DFT results

[SevenNet-0+D3(BJ) (machine-learned potential)] KAlF4 in Cmmm (remark: without LO-TO splitting): top zone-centre optical mode = 737 1/cm
[DFT (r2SCAN)] GaO3Sc in #155 (remark: doubtful: it includes the strain energy of another functional's geometry): ΔH_f = -2.93 eV/atom
[DFT (PBE)] LuScO3 (lutetium scandate) in #12: calculated lowest direct band-gap energy E_dir = 4.035 eV
[SevenNet-l3i5 (machine-learned potential)] Hf2O6PbSr in #38: ΔH_f = -2.97 eV/atom
[DFT (r2SCAN)] 2H-zinc sulfide, hexagonal wurtzite as starting point: lattice parameter a = 3.804 Å, unit-cell parameter c = 6.244 Å, crystallographic density D_x = 4.135 g/cm³, mean nearest-neighbor separation = 2.333 Å, closest interatomic contact involving zinc = 2.333 Å; vs experimental value: a = 3.822, c = 6.259 Å (hexagonal), density 4.089 g/cm³ (wurtzite 2H, X-ray density)
[DFT (LDA)] O2PbSn in #99, uniaxial strain ∥ [110]: +1% (remark: doubtful): hole eff. mass (directional harmonic avg.) = 2.360 m_0
[PBE+D3(BJ)] MnCl2 (manganese(II) chloride) in #137 (remark: not the ground state): single-crystal elastic constant C44 = 8.92 GPa, largest local magnetic moment (spin contribution) = 4.302 μB
[DFT (r2SCAN)] NiClI, sheet: largest local magnetic moment (spin contribution) = 1.484 μB
[DFT (PBEsol)] CrPb2Te6W, freestanding sheet (remark: doubtful): D(E) averaged from about 0.2 eV below to about 0.2 eV above E_F = 0.458 states/eV per atom, spin polarisation in the vicinity of the Fermi level = 25.72 %
[DFT (PBE)] ordered Cd0.5Hg0.5S0.5Se0.5 in #156: lowest ω_opt(Γ) (< 0 if imaginary) = 22.16 1/cm
[PBE+D3(BJ)] HfZrTa2Te8 in P2/m, +2.4% uniaxial strain along [010]: calculated E_g = 0.00 eV
[DFT (LDA)] Au2Sc in #139: ΔH_f = -0.86 eV/atom; vs experimental value: formation enthalpy -250.2 kJ/mol (high-temperature direct synthesis calorimetry)
[revPBE+D3] ordered Sn0.5Ge0.5O2 in #109, (001) biaxial strain, ε = -1.5%: V/N = 11.2 Å³/atom
[PBE+U] Ba4Fe6La2O13 in #69: largest local magnetic moment (spin contribution) = 3.650 μB
[BLYP] ordered Mg0.25Zn0.75O in #25 (remark: without LO-TO splitting): top zone-centre optical mode = 526 1/cm
[revTPSS] ordered Sn0.5Ge0.5 in #166: calculated E_g = 0.00 eV